Formula	Symmetry	Functional	Remark	Volume [Å³/atom]	experiment
Ca$_{2}$HfO$_{4}$	I4/mmm, No. 139	r2SCAN	-	14.1	-
H$_{12}$N$_{3}$OPSi$_{6}$	R3m, No. 160	rVV10	-	12.3	-
GeSi3	P3m1	PET-OMat-S (machine-learned potential)	-	21.1	-
Ir$_{6}$NiPt	P4/nmm, No. 129	r2SCAN	-	14.1	-
MgS$_{4}$Ta$_{2}$	Imm2, No. 44	r2SCAN	-	18.3	-
Ag$_{4}$Sn	R$\bar{3}$m, No. 166	HSE06	-	19.5	-
BrClSn	Cmmm, No. 65	PBEsol	-	33.1	-
wurtzite mercuric selenide	P6$_{3}$mc, No. 186	PBEsol	-	28.9	HgSe (F-43m): volume 28.07 Å³/atom (diffraction)
Ti	R-3m	PBEsol	-	16.7	Ti (P63/mmc): volume 17.66 Å³/atom (diffraction)
Rb3ErV2O8	P-3m1	PBEsol	not the ground state	17.1	-
orthorhombic acetic acid (C$_{2}$H$_{4}$O$_{2}$)	-	rVV10	-	8.9	-
GeSn$_{2}$Ti$_{3}$Zr$_{3}$	P$\bar{6}$2m, No. 189	HSE06	-	19.8	-